First-principles data

[PET-OMat-S (machine-learned potential)] hcp lanthanum, +1% biaxial strain in the (0001) plane: volume = 38.1 Å³/atom; vs measured: unstrained La (Fm-3m): volume = 37.30 Å³/atom (diffraction)
[PET-OMat-S (machine-learned potential)] WTa2CN2 (P-6m2): shear modulus (Hill average) = 192.5 GPa, Young's modulus (Hill average) = 484.1 GPa, elastic constant C11 = 598.1 GPa, elastic constant C12 = 189.2 GPa, elastic constant C13 = 190.8 GPa, elastic constant C33 = 663.9 GPa
[PET-MAD-S 1.6 (machine-learned potential)] Ti2Nb3N5 (C2/m), -1% uniaxial strain along [100]: volume = 10.2 Å³/atom
[MACE-MPA-0 (machine-learned potential)] Co7GeSi (P3m1): bulk modulus = 223 GPa
[DFT (PBEsol)] cubic zirconium nitride: lattice constant a = 4.555 Å, density = 7.398 g/cm³, mean distance to the nearest neighbour = 2.277 Å, shortest distance from N to its first shell of neighbours = 2.277 Å, longest distance from N to its first shell of neighbours = 2.277 Å; vs measured: a = 4.56 Å (cubic, 298 K), density = 7.349 g/cm³ (NaCl type, X-ray density)
[PW91] GaS, sheet: ionization energy = 6.34 eV
[MACE-MPA-0 (machine-learned potential)] HfZrO4 (P-4m2), -1.6% uniaxial strain along [110]: energy relative to the unstrained cell = 3.903 meV/atom, uniaxial stress, positive in tension = -6.772 GPa
[DFT (PBE)] BaAlSiH (P3m1), +0.5% biaxial strain in the (0001) plane (remark: doubtful): mean electronic relative permittivity = 14.34, long-wavelength refractive index (mean over directions) = 3.787
[DFT (PBE)] PbAs2S4 (Pnma), at 6 GPa: lattice constant a = 8.684 Å, lattice constant b = 3.676 Å, lattice constant c = 17.73 Å, density = 5.694 g/cm³, mean distance to the nearest neighbour = 2.445 Å, shortest distance from As to its first shell of neighbours = 2.289 Å; vs measured: PbAs2S4 (Pnma): a = 7.89, b = 4.19, c = 19.62 Å (diffraction, on the paper's own axes); PbAs2S4 (sartorite, P21/c) at ambient pressure: density = 5.1 g/cm³ (directly measured, natural mineral)
[rVV10] Ga2NP (P-3m1): density = 4.206 g/cm³, mean distance to the nearest neighbour = 2.163 Å, lattice constant a = 3.270 Å, lattice constant c = 15.73 Å, mean distance from the Ga site to its first shell of neighbours = 2.025 Å
[RPBE] Cs2HfI6 (Fm-3m) (remark: doubtful): hole mass (harmonic mean over directions) = 0.965 m_e
[DFT (r2SCAN)] Al8P2As3Sb3 (P3m1), +2.4% uniaxial strain along [0001]: mean transverse strain = -0.433 %